Computed values

- Ga2CaTe4 [I422, no. 97]: r²SCAN+rVV10 net magnetic moment μ 0.0 μB/atom
- Sm4N2S3 [C2/m, no. 12]: r²SCAN mass density 5.87 g cm⁻³, formation energy with respect to competing phases -28 meV/atom
- MgCu2SiTe4 [I-4, no. 82]: HSE calculated lowest direct bandgap 1.66 eV, mass density 5.09 g cm⁻³
- CdK2O2 [Pbcn, no. 60]: r²SCAN highest principal lattice thermal conductivity (LTC) at 300 K from an r2SCAN phonon BTE calculation 2.40 W m⁻¹ K⁻¹
- Ti2AlSi3 [Amm2]: r²SCAN+rVV10 width of the spectral range with hyperbolic behavior 0.00 eV, C* 1, color coordinate L* 76, colour coordinate a* 1, CIE b* -1, minimum plasma frequency over polarization directions 2.68 eV
- kyanite-type Al2GeO5: r²SCAN high-frequency dielectric constant ε∞ (r2SCAN) 3.16
- Y4PtGa3 [Imm2]: r²SCAN mass density 6.73 g cm⁻³, formation energy with respect to competing phases 20 meV/atom, E_coh per atom 4.73 eV per atom, density of states at the Fermi level 0.57 per eV per atom
- Mn2FeTaO6 [R3]: r²SCAN+U phonon mean free path at 50% cumulative lattice thermal conductivity at 300 K (BTE, r2SCAN+U) 55.8 nm, 4-phonon to total scattering rate ratio τ_4ph⁻¹/τ_tot⁻¹ for heat-carrying modes (phonon BTE, r2SCAN+U, 300 K) 5.6 %
- BaTa2O3(PO4)2 [R-3c]: HSE net magnetic moment μ 0.0 μB/atom
- Sc4O [Cmm2, no. 35]: r²SCAN net magnetic moment μ 0.0 μB/atom
- monoclinic aluminum niobate [C2/m, no. 12], temperature: 300: HSE κL,c (300 K, BTE, HSE06) 15.26 W m⁻¹ K⁻¹; vs experimental value: thermal conductivity 2 W/(m K) (polycrystal, 90.6% dense, 298 K, laser flash with DSC heat capacity)
- calcium tellurite (CaTeO3) [R-3, no. 148]: HSE calculated lowest direct bandgap 4.67 eV, calculated band gap in the presence of spin-orbit coupling 4.64 eV